DFT results

compound  symmetry  system  theory  remark  result  lab value
trigonal Nb$_{2}$SrBa$_{3}$O$_{9}$  P-3m1, No. 164  Mg$_{Nb}$, 1 in every 4 substituted  HSE06 hybrid DFT  -  calculated largest spacing between adjacent energy levels near the Fermi level 1.799 eV; calculated energy gap between occupied and unoccupied states 1.563 eV; net magnetic moment of the simulation cell (spin only) 3 Bohr magnetons; maximum local spin moment 0.850 Bohr magnetons  -
trigonal SnHfSe$_{4}$  P-3m1, No. 164  As$_{Se}$ (next to 3 Sn), 1 in every 16 substituted  HSE06 hybrid DFT  doubtful: the k-mesh, or the interpolation on it, may be too coarse  calculated largest spacing between adjacent energy levels near the Fermi level 0.374 eV; net magnetic moment of the simulation cell (spin only) 1 Bohr magnetons; maximum local spin moment 0.276 Bohr magnetons  -
monoclinic Hg$_{3}$Cs$_{2}$I$_{8}$  Cm, No. 8  -  r2SCAN0  -  calculated largest spacing between adjacent energy levels near the Fermi level 3.565 eV; calculated energy gap between occupied and unoccupied states 3.565 eV  -
GaInO$_{3}$ II  -  Ni$_{In}$, 1 in every 6 substituted  r2SCAN meta-GGA  -  calculated largest spacing between adjacent energy levels near the Fermi level 1.247 eV  undoped GaInO3 (β-Ga2O3 type, C2/m): band gap = 3.3 eV (approximate)
Cs2UO4  I4/mmm  -  DD-r2SCANH  -  calculated largest spacing between adjacent energy levels near the Fermi level 4.764 eV; calculated energy gap between occupied and unoccupied states 4.764 eV  -
monoclinic ZrHf$_{5}$N$_{4}$O$_{6}$  Cm, No. 8  -  HSE06 hybrid DFT  -  calculated largest spacing between adjacent energy levels near the Fermi level 4.317 eV; calculated energy gap between occupied and unoccupied states 4.317 eV  -
greenockite (cadmium sulfide)  -  Hg$_{Cd}$, 1 in every 18 substituted  GW (G0W0 from r2SCAN)  -  calculated largest spacing between adjacent energy levels near the Fermi level 1.860 eV; calculated energy gap between occupied and unoccupied states 1.860 eV  undoped CdS (P63mc): band gap = 2.42 eV
rhombohedral SnSb$_{2}$Te$_{4}$  R-3m, No. 166  Y$_{Sb}$, 12.5% Y-doped  PBE0+SOC  -  calculated largest spacing between adjacent energy levels near the Fermi level 1.046 eV; calculated energy gap between occupied and unoccupied states 1.046 eV  -
beta-gallium nitride  -  Ru$_{Ga}$, 1 in every 16 substituted  HSE06 hybrid DFT  doubtful  calculated largest spacing between adjacent energy levels near the Fermi level 1.411 eV  undoped GaN (zincblende, F-43m): band gap = 3.23 eV (298 K)
Cd7S6Se  R3m  neutral H interstitial, 42-atom cell  DFT (PBEsol)  -  calculated largest spacing between adjacent energy levels near the Fermi level 0.761 eV; calculated energy gap between occupied and unoccupied states 0.000 eV  -
monoclinic Cd$_{5}$S$_{3}$Se$_{2}$  C2, No. 5  S$_{i}^{×}$, 30 atoms/cell  DFT-LDA  -  calculated largest spacing between adjacent energy levels near the Fermi level 0.253 eV; calculated energy gap between occupied and unoccupied states 0.253 eV  -
monoclinic Zn$_{3}$MgO$_{4}$  Cc, No. 9  Cu$_{Zn}$ (site 3 of 3), 1 in every 12 substituted  DFT (PBEsol)  -  calculated largest spacing between adjacent energy levels near the Fermi level 0.640 eV; calculated energy gap between occupied and unoccupied states 0.000 eV  Zn3MgO4 (alloy, P63mc): band gap = 3.83 eV (film, optical absorption)